Calculated properties

BiScTeO6 (space group P-31c)
functional: r2SCAN+rVV10
total magnetic moment per atom: 0.00 μ_B/atom

lepidocrocite (FeO2H) (space group Cmcm)
functional: r2SCAN+U
mean atomic volume: 8.8 Å³/atom
expt.: volume 9.26 Å³/atom (diffraction)